{"formula": "AgCu2Ni", "sg": "#216", "xc": "PBE", "atomic volume [Å³ per atom]": 13.2}
{"formula": "ordered Cd0.5Zn0.5S", "sg": "#156", "case": "+3% biaxial strain parallel to (11-20)", "xc": "MACE-MPA-0+D3(BJ) (machine-learned potential)", "atomic volume [Å³ per atom]": 23.0}
{"formula": "Sr2ScNbO6", "sg": "#123", "xc": "SevenNet-l3i5+D3(BJ) (machine-learned potential)", "atomic volume [Å³ per atom]": 13.5}
{"formula": "trigonal Te", "sg": "P3221", "observed": "volume = 34.00 Å³/atom (diffraction)", "xc": "PET-OMat-S+D3(BJ) (machine-learned potential)", "atomic volume [Å³ per atom]": 32.7}